First-principles data

1. B₂NP [R3m]: PBE electron effective mass 0.41 electron masses
2. Ta₂Cr₃NbC₆ [Pmmm], +1.5% uniaxial strain along [010]: LAK magnetic moment 0.6 μB per atom
3. cubic titanium(IV) sulfide, at 2 GPa: r2SCAN computed band gap 0.0 eV; vs expt.: TiS2 (1T, P-3m1) at ambient pressure: band gap 0.17 eV
4. BaPbSn₂O₆ [Amm2], -1% biaxial strain in the (001) plane: HSE06 computed band gap 2.8 eV
5. GdScO₃ (gadolinium scandate) [Pnma], +3% uniaxial strain along [100]: PBE longest distance from Sc to its first shell of neighbours 2.163 Å, mean transverse strain -0.946 %
6. In2AsSb [P-4m2], -2.25% biaxial strain in the (100) plane: LDA volume 30 Å³ per atom
7. ordered Hf₀.₅Ti₀.₅NbN₂ [P2/m]: PET-OMat-S (machine-learned potential) shear modulus (Hill average) 116.2 GPa, Young's modulus (Hill average) 306.0 GPa, Poisson's ratio (Hill average) 0.317, longitudinal speed of sound in a polycrystal 6.958 km/s, transverse speed of sound in a polycrystal 3.605 km/s, elastic Debye temperature 542.4 K
8. In₆AlN₇ [I4̄m2]: PET-OMAD-S (machine-learned potential) (remark: without LO-TO splitting) highest zone-center phonon 624 cm⁻¹
9. Au4VO4 [I-42m]: PET-OMat-S (machine-learned potential) shear modulus (Hill average) 21.58 GPa, Young's modulus (Hill average) 60.09 GPa, Poisson's ratio (Hill average) 0.392, longitudinal speed of sound in a polycrystal 3.399 km/s, transverse speed of sound in a polycrystal 1.431 km/s, elastic Debye temperature 192.0 K
10. ordered Ga₀.₂₅Al₀.₇₅N [P4̄3m], -2% biaxial strain in the (001) plane: PBE+D3 computed smallest direct gap 3.317 eV; vs expt.: Ga0.25Al0.75N (alloy, wurtzite, P63mc): band gap 5.25 eV (film, 300 K, deep-UV photoluminescence)
11. Au₃PdSn₄ [P3̄m1]: MACE-MPA-0 (machine-learned potential) volume 23 Å³ per atom
12. hexagonal ferrous selenide: LDA density of states within about 0.2 eV of the Fermi level 1.196 states/eV per atom, mean Fermi velocity 2.772 10⁵ m/s, spin polarisation near the Fermi level -43.43 %, largest spin moment on one atom 2.070 μB
13. Ga2SeS, sheet: PBEsol+D3(BJ)-ATM+SOC (remark: doubtful) electron affinity 3.8 eV
14. W2CoNi [P4/mmm]: PBEsol (remark: not the ground state) computed band gap 0.0 eV
15. ordered AlP₀.₅As₀.₅ [Ima2]: r2SCAN mean electronic relative permittivity 7.758
16. Ge3S2Se [P-3m1]: MACE-MPA-0 (machine-learned potential) formation energy -0.2 eV per atom